Computed values

Within r²SCAN, B2 CoAl (Pm-3m) is found to have a highest lattice vibrational frequency of 438 cm⁻¹, an average phonon frequency of 283 cm⁻¹, a first-moment Debye temperature of 543 K, a widest phononic band gap of 29 cm⁻¹, a vibrational zero-point energy of 52.6 meV atom⁻¹ and a specific heat at constant volume at 298 K of 0.494 J/g·K. When CoAl (Pm-3m) is measured, the Debye temperature is 630 K (calorimetric, adiabatic low-temperature calorimetry). Within r²SCAN, AgZnAsO₄ (I4̄, No. 82) is found to have a highest lattice vibrational frequency of 865 cm⁻¹, a highest Γ-point LO phonon wavenumber of 865 cm⁻¹, an average phonon frequency of 340 cm⁻¹, a first-moment Debye temperature of 653 K, a widest phononic band gap of 280 cm⁻¹ and a vibrational zero-point energy of 63.3 meV atom⁻¹. Within r2SCAN+rVV10, CuS₂O₆F₂ (P1̄, No. 2) is found to have a highest lattice vibrational frequency of 1369 cm⁻¹, a highest Γ-point LO phonon wavenumber of 1369 cm⁻¹, an average phonon frequency of 493 cm⁻¹, a first-moment Debye temperature of 947 K, a widest phononic band gap of 202 cm⁻¹ and a vibrational zero-point energy of 91.8 meV atom⁻¹. Mn₃Ir (P6₃/mmc, No. 194) was studied in r²SCAN, where its highest lattice vibrational frequency equals 275 cm⁻¹, its average phonon frequency equals 171 cm⁻¹, its first-moment Debye temperature equals 328 K, its widest phononic band gap equals 0 cm⁻¹, its vibrational zero-point energy equals 31.8 meV atom⁻¹ and its specific heat at constant volume at 298 K equals 0.263 J/g·K.